Calculated properties

* AlPt (Pmmn, no. 59): PET-OMat-S (machine-learned potential) (remark: without LO-TO splitting) top optical phonon 325 cm-1
* Lu2AsBi (R-3m): DFT-PBEsol volume 25.2 Å³/atom
* Mg2La2Ag3AuIn2 (C2), on the lattice of Mg2La2Ag3AuAl2: TM calculated band gap 0.00 eV
* beta-Ti3Au (Pm-3n): EAM (force field) volume 18.4 Å³/atom; vs expt.: volume = 16.54 Å³/atom (diffraction)
* In2Mg6Eu (P4/mmm, no. 123): DFT-PBEsol shear modulus (Hill average) 18.54 GPa, Young's modulus (Hill average) 47.98 GPa, elastic constant C11 58.93 GPa, elastic constant C12 18.41 GPa, elastic constant C13 36.50 GPa, elastic constant C33 53.01 GPa
* rhombohedral Bi2Te3 (R-3m): PET-OMat-S+D3(BJ) (machine-learned potential) (remark: without LO-TO splitting) top optical phonon 145 cm-1; vs expt.: highest zone-centre phonon = 137.6 cm⁻¹ (4 K, Raman scattering)
* SrSn3S4 (R-3m): mTASK mean electron mass 0.31 m_e
* D022 Al3Ti: BEEF-vdW energy of formation -0.41 eV/atom; vs expt.: formation enthalpy = -35 kcal/mol (298 K)
* Ca3CdO4 (Pmmm), -1.5% biaxial strain in the (001) plane: r2SCAN+D3(BJ)-ATM calculated band gap 2.92 eV
* C7Ge4Si (P3m1, no. 156): DFT (r2SCAN) (remark: without LO-TO splitting) top optical phonon 1175 cm-1
* InNaRb2F6 (I4/m, no. 87): DFT (LDA) (remark: doubtful: it includes the strain energy of another functional's geometry) energy of formation -2.94 eV/atom
* CaNaTeI (R3m, no. 160): DFT-PBEsol elastic constant C13 13.55 GPa, elastic constant C33 29.54 GPa, elastic constant C44 10.84 GPa, Poisson's ratio (Hill average) 0.270, longitudinal speed of sound in a polycrystal 3.056 km/s, transverse speed of sound in a polycrystal 1.715 km/s
* VTi2Si2 (P4/mbm, no. 127): AM05 calculated band gap 0.00 eV
* Sc2MoSi5 (I4mm): hybrid DFT (HSE06) density of states within about 0.2 eV of the Fermi level 0.415 states/eV per atom
* Ga6AuLa (P4/mmm, no. 123): DFT-PBEsol (remark: without LO-TO splitting) top optical phonon 256 cm-1
* Au2Al2Se3S (P1): rev-vdW-DF2 calculated band gap 0.67 eV
* In3Hg2CdSb3Te3 (Cm, no. 8): DFT-PBEsol volume 34.6 Å³/atom
* Zn2Pd2MgBa (P-3m1, no. 164), +1% biaxial strain in the (11-20) plane: DFT (r2SCAN) strain normal to the (11-20) plane -1.017 %
* TaZnGaSi (I-4m2): hybrid DFT (HSE06) energy of formation -0.15 eV/atom
* Zn3CdCsAs3 (Pmm2, no. 25): DFT (r2SCAN) (remark: doubtful: the gap is so narrow that the bands may be inverted) mean electron mass 0.22 m_e
* Mg2Zn3STe4 (R3m): RS-DDH calculated band gap 2.24 eV
* PbTe (P6_3/mmc, no. 194): hybrid DFT (HSE06) volume 35.2 Å³/atom; vs expt.: PbTe (Fm-3m): volume = 29.18 Å³/atom (diffraction)
* scheelite-type VYO4 (I4_1/a, no. 88), -3% biaxial strain in the (100) plane: DFT (r2SCAN) (remark: without LO-TO splitting) top optical phonon 873 cm-1; vs expt.: unstrained VYO4 (I41/a): highest zone-centre phonon = 829.4 cm⁻¹ (Raman scattering)
* Cu2SrO3 (Cmmm, no. 65), at 15 GPa: DFT-PBEsol (remark: doubtful) shortest distance from Cu to its first shell of neighbours 1.855 Å